[DFT-LDA] B2AsP (Cm): volume = 12 Å³ per atom
[mBEEF] rhombohedral ordered K0.5Na0.5NbO3 (R3m): mean electron mass = 1.19 electron masses
[r²SCAN] orthorhombic ordered GaP0.8Sb0.2 (Imm2), +1% biaxial strain in the (100) plane, other dimensions held: energy relative to the unstrained cell = 2.642 meV/atom, mean in-plane stress, positive in tension = 1.895 GPa
[DFT-LDA] hexagonal ZrRu6P4 (P-6m2): density of states within about 0.4 eV of the Fermi level = 0.392 states/eV per atom
[r²SCAN] monoclinic CsHF (C2/m), at 1.5 GPa: volume = 21 Å³ per atom
[HSE] In4GaP2Sb3 (R3m), +1% biaxial strain in the (0001) plane: energy relative to the unstrained cell = 2.086 meV/atom, mean in-plane stress, positive in tension = 1.095 GPa
[r²SCAN] tetragonal Dy2ScInO (P4/mmm): volume = 21 Å³ per atom
[HSE] Fr2KYI6 (Fm-3m): theoretical smallest direct gap = 4.358 eV
[r²SCAN] monoclinic ordered Hg0.5Zn0.5SnTe2 (C2/m): lattice constant a = 14.28 Å, lattice constant b = 4.306 Å, lattice constant c = 7.614 Å, density = 7.324 g/cm³, mean distance to the nearest neighbour = 2.975 Å, β of the conventional cell = 100.9 °
[PET-OMat-S (machine-learned potential)] wurtzite GaN (P6_3mc), -2.4% uniaxial strain along [1-100]: volume = 12 Å³ per atom [observed: unstrained GaN (P63mc): volume = 11.52 Å³/atom (diffraction)]
[GGA-PBEsol] TiZnBi (I4/mmm), +3.6% shear strain between [110] and [001]: lowest optical phonon at the zone centre (negative if imaginary) = 66.46 cm⁻¹
[r²SCAN] tetragonal Fr5HBr4 (I4/m): volume = 49 Å³ per atom
[M06-SX] NiGaSn (F-43m): density of states within about 0.2 eV of the Fermi level = 0.231 states/eV per atom, mean Fermi velocity = 14.09 10⁵ m/s
[GGA-PBEsol] tetragonal RhNiZn2 (P4/mmm): density of states within about 0.2 eV of the Fermi level = 0.340 states/eV per atom, mean Fermi velocity = 5.335 10⁵ m/s, shear modulus (Hill average) = 78.48 GPa, Young's modulus (Hill average) = 206.5 GPa, elastic constant C11 = 313.7 GPa, elastic constant C12 = 82.17 GPa
[PET-OMAD-S (machine-learned potential)] bromellite (BeO): mean lattice thermal conductivity at 300 K = 336.3 W/(m K), lattice thermal conductivity across the c axis at 300 K = 334.3 W/(m K), lattice thermal conductivity along the c axis at 300 K = 340.2 W/(m K), mean lattice thermal conductivity at 300 K with a single isotope of each element = 343.0 W/(m K) [observed: thermal conductivity = 370 W/(m K) (300 K), thermal conductivity = 370 W/(m K) (bromellite, in the basal plane), thermal conductivity = 260 W/(m K) (beryllia, 298 K)]
[HSE] rhombohedral ordered Ga0.8Al0.2P0.2As0.8 (R3m), -1.5% biaxial strain in the (0001) plane: strain normal to the (0001) plane = 0.684 %